First-principles data

F4̄3m ZnS(110) on top of Fm3̄m K₂Pt(110) | r²SCAN+rVV10 | work per unit area to separate the interface into two free surfaces: 0.868 J m⁻² | smallest cross-interface atomic separation: 2.61 Å | potential step due to the interface dipole: 2.42 eV
TiC on InP(001) | r2SCAN meta-GGA | interfacial energy γ: 0.715 J m⁻²
a-HfMgO₃ gate dielectric on GaN | r²SCAN with hybrid band edges (remark: a learned potential made the glass) | valence band discontinuity (barrier for holes): 1.26 eV
Cmcm Y₃Ge₄(001) on top of P6₃mc GaN(101̄0) | r²SCAN+rVV10 | smallest cross-interface atomic separation: 2.26 Å | potential step due to the interface dipole: -1.14 eV
P6₃mc CdS(101̄0) on top of R3m InSe(0001) | r²SCAN+rVV10 | work per unit area to separate the interface into two free surfaces: 0.317 J m⁻² | smallest cross-interface atomic separation: 3.05 Å | potential step due to the interface dipole: 0.722 eV
α-Ga2O3 (R-3c) | r2SCAN meta-GGA | volume: 10 A^3/atom; vs experiment: Ga2O3 (C2/m): volume 10.44 Å³/atom (273 K, diffraction)
Sc5HfN5 (C2/m) | r2SCAN meta-GGA | volume: 13 A^3/atom
Fm-3m NaBr(100) on F-43m TiNiSn(100) | r²SCAN+rVV10 with HSE06 band edges | Ev(NaBr) - Ev(TiNiSn): -4.18 eV | Ec(NaBr) - Ec(TiNiSn): 0.567 eV